CdAgCuAuSc4 (space group R3m) (1 + 1 superlattice) was studied in AM05, where its calculated band gap equals 0.00 eV.

GaIr3Y2 (space group R-3m) was studied in hybrid DFT (HSE06), where its calculated band gap equals 0.00 eV.

Within hybrid DFT (HSE06), Ir4Ta2ScYSb4 (space group Pm) (1 + 1 superlattice) is found to have a calculated band gap of 1.40 eV.

Within HSEsol, Cd2Zn2Ca2Ba (space group R-3m) is found to have a calculated band gap of 0.00 eV.

Cd5ZnSeSTe4 (space group P3m1) (2 + 2 superlattice) was studied in DFT (r2SCAN), where its calculated band gap equals 0.72 eV.

Within DFT-PBEsol, Ir3Cd3Nb2 (space group R-3m) (2 + 2 superlattice) is found to have a calculated band gap of 0.00 eV.

Within r²SCAN-L, InNb2Ta (space group P2/m) (1 + 1 superlattice) is found to have a calculated band gap of 0.00 eV.

AlN (aluminum nitride) (space group F-43m) was studied in HSE06@PBE, where its calculated band gap equals 4.61 eV. Experiment gives it a band gap of 5.34 eV (zinc blende, indirect).

Within DFT (r2SCAN), KCsCAs2 (space group C2/m) (4 + 4 superlattice) is found to have a calculated band gap of 1.54 eV.

Within GW (G0W0 from HSE06), PbSeS (space group P2/m) (1 + 1 superlattice) is found to have a calculated band gap of 1.07 eV.

BaSrCaMg (space group Pmm2) (3 + 3 superlattice) was studied in DFT-PBEsol, where its calculated band gap equals 0.00 eV.

Within evGW0@r²SCAN, Si2Ge2N4SO (space group Cm) (1 + 1 superlattice) is found to have a calculated band gap of 5.75 eV.

Within hybrid DFT (HSE06), SnCuU (space group P63/mmc) is found to have a calculated band gap of 0.00 eV. In experiments on it, the band gap is 0 eV (CaIn2 type, a metal, no gap).

tetragonal yttrium niobate was studied in hybrid DFT (HSE06), where its calculated band gap equals 5.45 eV. In experiments on YNbO4 (C2/c), the band gap is 4.1 eV (powder, absorption edge and luminescence excitation).

Within DFT-PBEsol, PtCo3 (space group I4/mmm) is found to have a calculated band gap of 0.00 eV.

Within DFT (r2SCAN), YbNaSe2 (space group P63/mmc) (remark: 4f levels left out) is found to have a calculated band gap of 2.31 eV. In the lab, YbNaSe2 (R-3m) shows an optical gap of 1.9 eV (roughly, at an unstated temperature, by optical absorption).